First-principles data

Q: What does PBEsol give for ScZnCoGa in F-43m?
A: The B_0 is 127 GPa.

Task: estimate the PBEsol+DMFT result for GaPdNb in I4mm.
Answer: largest screened d-shell local moment in the paramagnetic phase 0.086 μ_B, maximum short-time (τ = 0) d-shell moment 1.742 μ_B and ratio of the quasiparticle effective mass to the band mass 1.087

Task: estimate the rev-vdW-DF2 result for Cd₂Zn₂STe₃ in C2.
Answer: calculated energy gap 0.70 eV

Q: What does PBEsol give for chalcopyrite CuGaSe2 in I-42d (at 2 GPa)?
A: The volume per atom is 21.0 Å³ per atom.
When CuGaSe2 (I-42d) at ambient pressure is measured, the volume is 21.76 Å³/atom (293 K, diffraction).

Q: What does PBEsol+DMFT give for CrAl in Pm-3m (remark: not the ground state)?
A: The largest screened d-shell local moment in the paramagnetic phase is 2.806 μ_B and the maximum short-time (τ = 0) d-shell moment is 3.216 μ_B.

Task: estimate the WC result for PdNiV₄ in Cmmm (+3% (001) biaxial strain, out-of-plane dimension fixed).
Answer: density of states within about 0.2 eV of the Fermi energy 1.153 states/eV per atom

Q: What does EAM (force field) give for Heusler AlCu₂Ti (+2% biaxial strain parallel to (110)) (remark: without LO-TO splitting)?
A: The highest phonon wavenumber at q = 0 (without LO–TO splitting) is 243 cm^-1.

Q: What does r2SCAN give for GaPtCa₂O₆ in R3̄ (P = 8 GPa)?
A: The lowest zone-centre optic mode frequency (negative when imaginary) is 69.24 cm^-1.

Q: What does rev-vdW-DF2 give for Al₄HgIn₃Zn₄ in I4mm (remark: doubtful: it includes the strain energy of another functional's geometry)?
A: The ΔH_f is 0.06 eV per atom.

Q: What does PET-MAD-S 1.6 (machine-learned potential) give for CuTa₂ in P2₁/m?
A: The lowest zone-centre optic mode frequency (negative when imaginary) is 77.54 cm^-1.

Task: estimate the LDA result for SnS in P2₁/m.
Answer: calculated energy gap 0.00 eV
When SnS (orthorhombic distorted rocksalt) is measured, the band gap is 1.1 eV.

Q: What does r2SCAN+D3(BJ) give for Hf₃TeS₂H₃Br₃ in Cm (remark: doubtful)?
A: The electron effective mass is 0.70 m_0.

Q: What does optB88-vdW give for TaNb6Au in Pm-3?
A: The calculated energy gap is 0.00 eV.

Task: estimate the PBEsol result for Tl3TeBr in C2/m.
Answer: lowest zone-centre optic mode frequency (negative when imaginary) 16.57 cm^-1

Q: What does MN12-SX give for Li₅YF₈ in I4̄m2 (in the LaLi₅F₈ lattice)?
A: The calculated energy gap is 9.11 eV.

Q: What does PBEsol give for ordered Zr₀.₇₅Hf₀.₂₅Si in Pm?
A: The ΔH_f is -1.00 eV per atom.